ordered Mg₀.₂₅Cd₀.₂₅Zn₀.₅S (I4̄2m), fixed MgCdZn₂Se₄ cell by DFT-r2SCAN -> calculated band gap 2.06 eV
PbTiO₃ (PTO) (P2₁/m) by RS-DDH -> calculated band gap 4.46 eV
Mg₄Bi₂O (I4/mmm) by TASK -> calculated band gap 1.28 eV
ScInTeS₅ (P1) by DFT (LDA) -> calculated band gap 1.45 eV
Sn₄MgSe₂Te₃ (R3m), fixed Pb₄MgSe₂Te₃ cell by DFT-HSE06 -> calculated band gap 0.39 eV
CsTaN2 (I-42d) by DFT (LDA) -> calculated band gap 2.11 eV; vs measured: CsTaN2 (Fd-3m): band gap 2.2 eV (powder, diffuse reflectance)
HfSe₂ (hafnium diselenide) (R3̄m) by HSE06+D3(BJ) -> calculated band gap 0.75 eV; vs measured: HfSe2 (1T octahedral layered, P-3m1): band gap 1.13 eV
SbOF (P21) by HSE06+D3(BJ) -> calculated band gap 4.28 eV
MoPt₄ (I4/m), -1% (001) biaxial strain by DFT-HSE06 -> calculated band gap 0.00 eV
TiMoCN (P6̄) by DFT-HSE06 -> calculated band gap 0.00 eV
BaCaSnF₈ (Cm) by PBEsol+SOC -> calculated band gap 4.48 eV
VFeF₆ (R3̄) by DFT-PBEsol -> calculated band gap 0.00 eV